DFT results

| formula | space group | functional | mean linear thermal expansion at 300 K in the full quasi-harmonic approximation by r2SCAN+U [10⁻⁶/K] | share of the positive part of the expansion at 300 K that modes with a negative Grüneisen parameter cancel, by r2SCAN+U [%] | measured |
|---|---|---|---|---|---|
| samarium vanadate (SmVO$_4$) | P2$_1$/c, no. 14 | r2SCAN+U | 7.0 | 2 | SmVO4 (I41/amd): linear thermal expansion coefficient 5.77 10⁻⁶/K (303 to 1173 K, high-temperature powder XRD) |
| Ba3Cr2MoO9 | P63/mmc | r2SCAN+U | 10.3 | 0.00 | - |
| Ac2Cu2O5 | Pbam | r2SCAN+U | 13.8 | 0.00 | - |
| 9R-BaMnO3 | R-3m | r2SCAN+U | 11.6 | 0.00 | - |